Computed values

DFT (r2SCAN) run on trimanganese silicide (I4/mmm, tetragonal) finished: formation energy from the elements = -0.28 eV/atom; vs experiment: Mn3Si (Fm-3m): formation enthalpy = -137 kJ/mol (298 K)
DFT (r2SCAN) run on ThNa2F6 (P-62m, hexagonal) finished: calculated minimum direct band gap = 7.36 eV
DFT (r2SCAN) run on AlMn3Hf2 (P6_3/mmc, hexagonal) finished: calculated bandgap = 0.00 eV
DFT (PBE) run on T′-Pr2CuO4 (I4/mmm) finished: formation energy from the elements = -2.50 eV/atom
r2SCAN+D4 run on NH4PF4 (C2/m, monoclinic) finished: calculated bandgap = 5.74 eV
r2SCAN+rVV10 run on P2BrCl7 (Cm, monoclinic) finished: mass density = 2.20 g/cm3, signed distance to the hull of all other phases (positive above) = 53 meV per atom, cohesive energy per atom = 2.51 eV/atom
DFT (PBE) run on TbSI (Pca2_1, orthorhombic) (remark: 4f moments left out) finished: magnetic moment = 0.00 μB per atom
DFT (r2SCAN) run on Mn3LiTe4 (P-3m1, trigonal) finished: magnetic moment = 0.52 μB per atom
r2SCANh run on FeLi3O4 (P2/c, monoclinic) finished: formation energy from the elements = -1.85 eV/atom
hybrid DFT (HSE06) run on calcium titanate (R-3, rhombohedral) finished: calculated bandgap = 5.48 eV; vs experiment: CaTiO3 (Pnma): band gap = 3.2 eV (powder, 295 K, UV-vis absorption)
r2SCAN+U run on La2CuFeO6 (R-3) finished: largest local moment = 4.01 μ_B, spontaneous magnetization = 0.68 T
hybrid DFT (HSE06) run on AuTlF4 (I4/mcm, tetragonal) finished: calculated bandgap = 3.36 eV